Formula	Space group	Method	Calculated least direct gap [eV]	expt.
SnO	Iba2, no. 45	DFT-HSE06	2.92	SnO (P4/nmm): smallest direct gap 2.27 eV
CdS	P3m1, no. 156	optB86b-vdW	0.72	CdS (P63mc): band gap 2.58 eV (at 1.3 K)